{"formula": "α-NaFeO2-type KBiSe2", "xc": "RPBE", "lattice constant a [Å]": 4.380, "lattice constant c [Å]": 23.739, "observed": "a = 4.264, c = 23.029 Å (298 K, synchrotron powder diffraction)"}
{"formula": "K2Ce(PO4)2", "sg": "No. 141", "xc": "optB86b-vdW", "lattice constant a [Å]": 6.880, "lattice constant c [Å]": 17.708, "observed": "a = 7.032, c = 16.68 Å (diffraction)"}
{"formula": "orthoferrite YbFO", "sg": "No. 62", "xc": "BLYP", "lattice constant a [Å]": 5.863, "lattice constant b [Å]": 7.428, "lattice constant c [Å]": 5.302, "observed": "a = 5.557, b = 7.57, c = 5.231 Å (powder XRD, on the paper's own axes)"}
{"formula": "Cs2In2(Te4O10)(TeO3)2", "sg": "No. 2", "xc": "HSEsol", "lattice constant a [Å]": 5.779, "lattice constant b [Å]": 7.794, "lattice constant c [Å]": 11.173, "cell angle α [degrees]": 78.41, "cell angle β [degrees]": 89.65, "cell angle γ [degrees]": 71.47}
{"formula": "chalcopyrite copper gallium ditelluride", "xc": "vdW-DF-cx", "lattice constant a [Å]": 6.018, "lattice constant c [Å]": 12.010, "observed": "a = 5.99, c = 11.91 Å (experimental value quoted from Hahn et al.)"}
{"formula": "KSb5S8", "sg": "Pc", "xc": "SCAN", "lattice constant a [Å]": 8.332, "lattice constant b [Å]": 19.592, "lattice constant c [Å]": 12.211, "cell angle β [degrees]": 131.82}
{"formula": "C15 HfCo2", "sg": "No. 227", "xc": "LAK", "lattice constant a [Å]": 7.037, "observed": "a = 6.896 Å (C15, 298 K)"}
{"formula": "chalcopyrite copper thiogallate", "xc": "PBEsol", "lattice constant a [Å]": 5.280, "lattice constant c [Å]": 10.483, "observed": "a = 5.36, c = 10.49 Å (tetragonal)"}